Y-211 (BaY2CuO5): theory against experiment

Volume: calculated: BLYP 14.59 Å³/atom; DFT-PBE 14.01 Å³/atom; DFT (r2SCAN) 13.68 Å³/atom; r2SCAN0 13.49 Å³/atom; r2SCAN+rVV10 13.53 Å³/atom; hybrid DFT (HSE06) 13.63 Å³/atom; HSEsol 13.23 Å³/atom; r2SCAN+D3 13.53 Å³/atom; DFT-PBEsol 13.39 Å³/atom; PBE0 13.63 Å³/atom; PBE+D3 13.65 Å³/atom; DFT (LDA) 12.97 Å³/atom; B3LYP 14.12 Å³/atom; r2SCAN+U 13.7 Å³/atom | measured: 13.64 Å³/atom (293 K, diffraction); 13.66 Å³/atom (293 K, diffraction); 13.65 Å³/atom (diffraction)
Static dielectric constant: calculated: DFT (LDA) 21; r2SCAN+D4, with HSE06's ε∞ 17.3; r2SCAN and HSE06 17.6; r2SCAN, with HSE06's ε∞ 17.6; PBE+D3 20.9; DFT-PBEsol 21.1; r2SCAN+D3, with HSE06's ε∞ 17; RPBE 25.5; revPBE 24.7; revPBE+D3 20.8; r2SCAN+rVV10, with HSE06's ε∞ 16.7; BLYP 24.6 | measured: 9.4 (ceramic, microwave frequency); 8.29 (ceramic, at 1 MHz and 10 MHz, sintered density 5.04 g/cm3); 8.3 (ceramic, microwave frequency, CIP sample)
Formation energy: calculated: revPBE+D3 -2.697 eV/atom; r2SCAN+D3 -3.033 eV/atom; DFT (LDA) -3.052 eV/atom; RPBE -2.516 eV/atom; r2SCAN+rVV10 -3.056 eV/atom; hybrid DFT (HSE06) -2.83 eV/atom; r2SCAN+U -3.067 eV/atom; HSEsol -2.931 eV/atom; revPBE -2.533 eV/atom; DFT-PBEsol -2.79 eV/atom; DFT-PBE -2.689 eV/atom; DFT (r2SCAN) -2.987 eV/atom; PBE+D3 -2.777 eV/atom; PBE0 -2.853 eV/atom | measured: -2660 kJ/mol, or -3.063 eV/atom (formation enthalpy, orthorhombic Pnma, 298 K, dissolution calorimetry); -2656 kJ/mol, or -3.059 eV/atom (formation enthalpy, orthorhombic Pnma, 298 K, dissolution calorimetry)
Density: calculated: r2SCAN+U 6.18 g/cm³; DFT (r2SCAN) 6.19 g/cm³ | measured: 6.197 g/cm³ (orthorhombic)
Curie-Weiss temperature: calculated: r2SCAN+U -25 K | measured: -38 K (green phase, earlier determination, static magnetic susceptibility); -35 K (green phase, static magnetic susceptibility)
Young's modulus: calculated: DFT (r2SCAN) 180 GPa | measured: 213 GPa